Calculated properties

Compound  Symmetry  Case  Theory  Result  expt.
chalcopyrite CuGaTe₂  -  spin-paired calculation  HSE06+D3  calculated least direct gap 1.58 eV; density 6.15 g/cm³  CuGaTe2 (chalcopyrite, I-42d): band gap 1.24 eV (direct), density 5.87 g/cm³
Cu2CdGeTe2S2  Fmm2  -  hybrid DFT (HSE06)  calculated least direct gap 0.80 eV; calculated band gap with spin-orbit coupling 0.72 eV  -
α-Sb₂O₃  -  -  hybrid DFT (HSE06)  calculated least direct gap 4.51 eV  Sb2O3 (Pccn): optical gap 3.32 eV (taking the transition as direct, at an unstated temperature, by diffuse reflectance, on a powder)
AgGaS2  Pna21  -  hybrid DFT (HSE06)  calculated least direct gap 2.38 eV; calculated band gap with spin-orbit coupling 2.37 eV  AgGaS2 (Pna21): band gap 2.7 eV (nanostructure, 295 K, optical absorption)
rock-salt CaPo  -  -  hybrid DFT (HSE06)  calculated least direct gap 2.48 eV  -
CrVO₃  R3c  -  r2SCAN+U  calculated least direct gap 1.55 eV  -
Sr2HfO4  P42/ncm  -  hybrid DFT (HSE06)  calculated least direct gap 5.49 eV; calculated band gap with spin-orbit coupling 5.41 eV  -
GdBiSe₃  R3m  -  hybrid DFT (HSE06)  calculated least direct gap 1.53 eV  -